Computed values

| crystal | space group | case | functional | remark | result | measured |
|---|---|---|---|---|---|---|
| LuCo<sub>4</sub>Ni | P-6m2 | - | MACE-MPA-0 (machine-learned potential) | without LO-TO splitting | maximum zone-center phonon frequency (no LO-TO splitting) 287 cm⁻¹ | - |
| Sc<sub>2</sub>In<sub>3</sub>Al<sub>3</sub>N<sub>8</sub> | Cmm2 | under +0.75% shear between [100] and [001] | PBE | - | average nearest-neighbour interatomic distance 2.016 Å; smallest first-neighbour distance of indium 2.163 Å; distance from In to its farthest first-shell neighbor 2.187 Å | - |
| thortveitite-type In<sub>2</sub>Si<sub>2</sub>O<sub>7</sub> | - | - | r2SCAN | doubtful: it includes the strain energy of another functional's geometry | formation energy from the elements -2.54 eV per atom | - |
| ZrO<sub>2</sub> | Pca2<sub>1</sub> | - | RPBE | - | computed min. direct gap 4.016 eV | ZrO2 (monoclinic, P21/c): smallest direct gap 5.3 eV (electron energy loss spectroscopy) |
| AlBr<sub>3</sub> | - | 2D sheet, lattice fixed to that of IrBr<sub>3</sub> | HSEsol | - | electron affinity χ 2.61 eV | - |
| Sn<sub>2</sub>PbSi<sub>5</sub> | Cmm2 | -1% equibiaxial strain in (001) | r2SCAN | - | distance from Pb to its farthest first-shell neighbor 2.764 Å; lattice strain Δd/d<sub>0</sub> of the (001) planes 0.802 % | - |
| In<sub>2</sub>AsAlN<sub>4</sub> | Pm | - | LDA | doubtful: the gap is so narrow that the bands may be inverted | electron effective mass m* 0.34 mₑ | - |
| ZrPtS3Se | - | sheet | LDA | doubtful | electron affinity χ 5.39 eV | - |
| Fe<sub>2</sub>C | Pnnm | -1.5% equibiaxial strain in (100) | SevenNet-l3i5 (machine-learned potential) | - | E<sub>strained</sub> − E<sub>unstrained</sub> 2.569 meV per atom; mean in-plane normal stress in the tension-positive convention -2.950 GPa | - |
| Mg<sub>2</sub>ScGa<sub>3</sub>O<sub>8</sub> | Cm | +1.5% (001) biaxial strain, out-of-plane dimension fixed | LDA | - | computed energy band gap 2.21 eV | - |
| InGaAlP<sub>3</sub> | Imm2 | - | GW (G₀W₀@PBE) | - | computed min. direct gap 2.109 eV | - |
| K<sub>4</sub>TiSe<sub>4</sub> | P-43m | - | PET-OMAD-S (machine-learned potential) | - | formation energy from the elements -1.17 eV per atom | - |
| HgZnS<sub>2</sub> | P3m1 | - | Stillinger-Weber (force field) | - | softest optical mode frequency at q = 0 (negative if unstable) 74.46 cm⁻¹ | - |
| rock-salt ZrC | Fm-3m | - | PET-MAD-S 1.6 (machine-learned potential) | - | volume 13.2 Å³/atom | volume 12.98 Å³/atom (298 K, diffraction) |
| WMoO<sub>6</sub> | P4mm | +0.75% equibiaxial strain in (001) | PET-MAD-S 1.6 (machine-learned potential) | - | volume 14.2 Å³/atom | - |
| ZrSnSe<sub>4</sub> | - | 2D sheet, ε<sub>biax</sub> = +0.8% in plane | PBE+SOC | - | vacuum work function 5.82 eV | - |
| Ca<sub>2</sub>ZrHfO<sub>6</sub> | R3m | - | PBE | - | volume 14.2 Å³/atom | - |
| LaAg<sub>2</sub> | P6/mmm | - | SCAN | - | N(E) within ~0.2 eV of E<sub>F</sub> 0.742 states/eV per atom; mean carrier speed at the Fermi energy 4.741 10⁵ m/s | - |
| cubic HfO<sub>2</sub> | - | under 6 GPa pressure | MS2 | - | m<sub>h</sub>* (harmonic average over directions) 0.697 mₑ | - |
| YNb | Cm | -1% [100] uniaxial strain | PBE | - | volume 24.6 Å³/atom | - |
| TiSi<sub>4</sub>C<sub>5</sub> | R3m | - | mBJ | - | electron effective mass m* 0.84 mₑ | - |
| BiNb2PS4 | P-3m1 | - | PET-OMAD-S (machine-learned potential) | without LO-TO splitting | maximum zone-center phonon frequency (no LO-TO splitting) 414 cm⁻¹ | - |
| Li<sub>4</sub>CaN<sub>2</sub> | I4<sub>1</sub>/amd | - | PBEsol | - | volume 12.6 Å³/atom | - |
| MoAsF | R3m | - | LDA | - | computed energy band gap 1.15 eV | - |